1. β-mercuric sulfide (F-43m): PET-OMAD-S+D3(BJ) (machine-learned potential) cell volume per atom 24.6 A^3/atom; vs experiment: volume = 25.05 Å³/atom (diffraction)
2. hexagonal CuCaP (P63/mmc), Si substituting for P, 1 in every 8 substituted: PBEsol substitution energy 1.42 eV
3. cubic Al3Co (Pm-3m), Si substituting for Al, 1 in every 24 substituted: PBEsol cell parameter a 3.756 Å, average distance from the impurity site to the 12 nearest atoms 2.633 Å, relative change in mean atomic volume -0.538 %
4. monoclinic SnCoNa2O4 (C2/m): PBE (remark: without LO-TO splitting) highest Γ-point phonon frequency 528 cm-1
5. HfNF (F-43m), (110) surface, 5.4 Å film: AM05 IP 4.77 eV
6. BiSb3Te4Se2, 2D slab: PBEsol+D3(BJ) IP 4.82 eV
7. trigonal Al2GaN3 (P3m1), neutral N vacancy (next to 4 Al), +2% biaxial strain in the (0001) plane (cubic {111}), 24-atom supercell: PBE avg. 1NN radial relaxation around the defect (+ outward, − inward) 0.004 Å, displacement d_max of the most displaced host atom 0.067 Å
8. hexagonal Mo2W2TaN5 (P-6m2), neutral Ta vacancy, 40-site supercell, all Δμ = 0 relative to the elemental phases: PET-MAD-S 1.6 (machine-learned potential) defect formation energy 0.78 eV
9. La2Zr2O7 (Fd-3m), Ga substituting for Zr, 1 in 8: PBEsol net spin magnetic moment per cell 0.978 μB, maximum atom-resolved spin moment 0.145 μB
10. Ga5AlP6 (P3m1), neutral P vacancy (site 5 of 6), 36-atom cell: PBEsol (remark: doubtful: the moment doesn't fit the electron count, so bands are partly filled on this k-mesh) net spin magnetic moment per cell 0.875 μB, maximum atom-resolved spin moment 0.052 μB
11. tetragonal potassium chloroplatinite (P4/mmm), neutral Cl vacancy, 28-site supercell, all Δμ = 0 relative to the elemental phases: r2SCAN defect formation energy 3.07 eV
12. orthorhombic WTiSi4 (Amm2): r2SCAN average DOS within approximately ±0.2 eV of the Fermi level 0.488 states/eV per atom
13. IrCoAl2, (110) film, about 8 Å thick, with Ag for the outermost Al: PW91 E_vac − E_F 4.83 eV
14. trigonal CaH12O6Br2 (P321), neutral Br self-interstitial, supercell of 42 atoms: PBEsol net spin magnetic moment per cell 1 μB, maximum atom-resolved spin moment 0.382 μB
15. monoclinic ScLuSi2O7 (C2), Al substituting for Si, 1 in every 8 substituted: PBEsol net spin magnetic moment per cell 0.995 μB, maximum atom-resolved spin moment 0.305 μB
16. trigonal AlCu2ScO4 (P-3m1): AM05 (remark: doubtful: it includes the strain energy of another functional's geometry) formation enthalpy -2.12 eV per atom